## ScInZnSe3 [Cmcm]
rev-vdW-DF2 results
E_form: -1.01 eV/atom

## RhSn2 [I4/mcm], under biaxial strain of +1% in the (110) plane
HSE06 hybrid DFT results
V/N: 19.7 A^3/atom
experiment: unstrained RhSn2 (I4/mcm): volume 19.37 Å³/atom (diffraction)

## W3MoS2Se6 [P3m1], under biaxial strain of +0.75% in the (0001) plane
r2SCAN+D3(BJ) results
lattice constant a: 3.287 angstrom
lattice parameter c: 25.73 angstrom
ρ_calc: 8.174 g/cm³
average nearest-neighbour interatomic distance: 2.502 angstrom
smallest first-neighbour distance of selenium: 2.522 angstrom
d_max from Se to its first coordination shell: 2.526 angstrom

## CdCl2 [P-3m1]
r2SCAN+D3(BJ) results
theoretical minimum vertical band gap: 4.315 eV
experiment: CdCl2 (R-3m): band gap 6.4 eV (single crystal, near-normal-incidence reflectance)

## NaOsF6 [R-3]
HSE06 hybrid DFT results
ρ_calc: 4.785 g/cm³
average nearest-neighbour interatomic distance: 1.990 angstrom
lattice constant a: 7.357 angstrom
lattice parameter c: 7.268 angstrom
average nearest-neighbor distance at the 12-coordinate Na site: 2.847 angstrom
experiment: a = 5.37, c = 14.7 Å (powder XRD)

## MgH2CdO2Cl2 [P3m1]
revM06 results
V/N: 14.0 A^3/atom

## BaSiSe3 [C2/m]
r2SCANh results
V/N: 29.1 A^3/atom

## Si4Ge3C [P-43m]
r2SCAN meta-GGA results
V/N: 18.0 A^3/atom

## Ca6SeS4 [C2/m]
HSE06 hybrid DFT results
frequency of the highest optical mode at Γ in the computed cell: 263.9 1/cm
enthalpy of mixing ΔH_mix from the C2/m end members Ca6S5 and Ca6Se5: 4.262 meV atom⁻¹

## K2SnCl2I4 [C2/m]
PET-OMat-S+D3(BJ) (machine-learned potential) results
min. optical phonon freq. at Γ (imag. as negative): -26.39 1/cm

## VB3 [C2/m]
DFT (PBEsol) results
E_form: -0.57 eV/atom

## Lu3FeSb [P4/mmm], fixed La3FeSb cell
DFT (PBEsol) results
remark: doubtful
average nearest-neighbour interatomic distance: 2.784 angstrom
average first-shell bond length around the Lu site: 2.582 angstrom

## MgCdSeS [I41md]
DFT (PBEsol) results
remark: doubtful
electron effective mass: 0.26 m₀

## LaPtGe3 [I4mm], -1.5% uniaxial strain along [001]
r2SCAN meta-GGA results
V/N: 20.2 A^3/atom

## ScInN2 [C2/m]
EV93 results
electron effective mass: 0.49 m₀

## IrNi [Pm-3m]
HSE12 results
Poisson's ratio (Voigt–Reuss–Hill average): 0.370